Ga2Al2N3P (space group No. 8), ε_[010] = +3.6%, uniaxial | GGA-PBE | strain energy E_s 10.44 meV atom⁻¹ | longitudinal stress in uniaxial tension (+) or compression (−) 6.939 GPa
chalcopyrite cadmium germanium diarsenide | SCAN | volume 25.2 Å3/atom
TiVO4 (space group No. 8), under biaxial strain of +2.4% in the (010) plane, other dimensions fixed | GGA-PBE (remark: doubtful) | strain energy E_s 15.15 meV atom⁻¹
NbS2 (niobium(IV) sulfide), ultrathin sheet | GGA-PBEsol | work function φ 5.32 eV
anatase titanium(IV) oxide (space group No. 141), ε_[110] = +2%, uniaxial | GGA-PBE (remark: without LO-TO splitting) | highest optical phonon frequency at Γ 593 1/cm [measured: unstrained TiO2 (anatase, I41/amd): highest zone-centre phonon = 639 cm⁻¹ (powder, Raman)]
SrTiO3 (strontium titanium trioxide) (space group No. 160), lattice parameters set to BaTiO3 values | r2SCAN0 | theoretical bandgap energy 5.15 eV [measured: unstrained SrTiO3 (perovskite): band gap = 3.2 eV (approximate value)]
TiGeO4 (space group Pmn21), on the lattice of SnGeO4 | RPBE | CBM effective mass 0.44 m0
MgInAlO4 (space group No. 74), under biaxial strain of -2.25% in the (001) plane, other dimensions fixed | MACE-MPA-0 (machine-learned potential) | strain energy E_s 12.96 meV atom⁻¹ | average in-plane stress (tensile positive) -8.423 GPa